- Li2MnSiSe4 [I-42m]: r2SCAN meta-GGA atomic volume 23 Å³/atom
- Nb6WSi [Pm-3]: BEEF-vdW D(E) averaged from about 0.2 eV below to about 0.2 eV above EF 0.736 states/eV per atom
- CsY5S8 [C2/m], -1.2% biaxial strain in the (001) plane: PET-OMat-S (machine-learned potential) atomic volume 27 Å³/atom
- ScCdGa [P-6m2]: r2SCAN meta-GGA reflectance R at λ = 589 nm 49.70 %, refractive index at a wavelength of 589 nm 3.178, optical extinction coefficient at a wavelength of 589 nm 2.796, refractive index at a wavelength of 193 nm 0.732, optical extinction coefficient at a wavelength of 193 nm 2.174
- Hf5N4 [I4/m], ε_biax = -3.6% in the (110) plane: DFT (PBEsol) atomic volume 12 Å³/atom
- Pb2YNbO6 [C2/m], +1.6% biaxial strain in the (001) plane: DFT-LDA calculated minimum direct energy gap 2.118 eV
- CrPt3 [I4/mmm], spins ferromagnetic: r2SCAN meta-GGA magnetic moment per atom 0.7 μB/atom; vs measured: CrPt3 (Cu3Au type, Pm-3m): saturation moment per atom 0.545 μB (0 K, ordered state)
- AgCu2In5 [Cm], -2.4% biaxial strain in the (001) plane: DFT (PBEsol) (remark: doubtful: the k-mesh, or the interpolation on it, may be too coarse) D(E) averaged from about 0.2 eV below to about 0.2 eV above EF 0.325 states/eV per atom
- Ti2MoGe2 [P4/mbm]: HSE06 hybrid DFT D(E) averaged from about 0.2 eV below to about 0.2 eV above EF 0.261 states/eV per atom, elastic stiffness c13 98.86 GPa, elastic stiffness c33 259.6 GPa, elastic stiffness c44 122.0 GPa
- SrRuFeO6 [P-31c]: HSE06 hybrid DFT (remark: doubtful: it includes the strain energy of another functional's geometry) formation energy from the elements -1.4 eV atom⁻¹
- La2Zn3In5 [C2]: DFT (PBEsol) formation energy from the elements -0.4 eV atom⁻¹
- ScAl4N5 [Immm], ε_biax = -1.2% in the (001) plane: DFT (PBEsol) onset energy of strong light absorption (abs. coeff. 10/μm) 3.917 eV, reflectance R at λ = 589 nm 21.19 %, refractive index at a wavelength of 589 nm 2.705, optical extinction coefficient at a wavelength of 589 nm 0.046, refractive index at a wavelength of 193 nm 2.902, optical extinction coefficient at a wavelength of 193 nm 0.791; vs measured: Al0.8Sc0.2N (wurtzite, P63mc): refractive index 2.124 (film, at 1550 nm, in the basal plane, prism coupling)